[PBE] LiCoAs (P4/nmm): formation energy from the elements = -0.49 eV per atom
[MACE-MPA-0+D3(BJ) (machine-learned potential)] GeSi2O6 (C2): V/N = 13.0 Å³ per atom
[rigid-ion Morse (force field)] cubic BTO (Pm-3m), sheared by +3.6% between the [001] and [110] axes: total energy per atom referenced to zero strain = 6.773 meV per atom, shearing stress = 4.702 GPa
[PET-OMat-S (machine-learned potential)] In2GaPSb2 (Imm2): formation energy from the elements = -0.13 eV per atom
[revPBE+D3(BJ)] InGaAl3Sb5 (Imm2): mh* (harmonic average over directions) = 0.123 m₀
[PBE+D3(BJ)] MgZnPI, sheet, +2% uniaxial strain in its plane, at right angles to a shortest lattice vector (remark: doubtful): ionization potential = 3.24 eV
[PET-OMAD-S (machine-learned potential)] In3Ga2AlP6 (Cm), (001) in-plane biaxial strain of +0.75%: V/N = 22.9 Å³ per atom
[LDA] double perovskite Ba2MnMoO6: calculated energy band gap = 0.00 eV
[PBE+D3] cupric oxide (P42/mmc): average DOS within approximately ±0.2 eV of the Fermi level = 0.553 states/eV per atom, average Fermi velocity = 3.002 10⁵ m/s
[r²SCAN] Ge2Si (I-4m2), (110) in-plane biaxial strain of +1%: relative change in the (110) interplanar spacing = -0.695 %
[SevenNet-0 (machine-learned potential)] zinc-blende SiGe, (001) in-plane biaxial strain of +0.75% (remark: without LO-TO splitting): highest phonon wavenumber at q = 0 (without LO–TO splitting) = 330 1/cm; vs experimental value: Si0.5Ge0.5 (diamond-type random alloy, Fd-3m): highest zone-centre phonon = 490 cm⁻¹ (film, 300 K, Raman scattering)
[PBEsol] cubic rhenium trioxide, uniaxially strained by +1% along [001]: V/N = 13.5 Å³ per atom; vs experimental value: unstrained ReO3 (Pm-3m): volume = 13.02 Å³/atom (diffraction)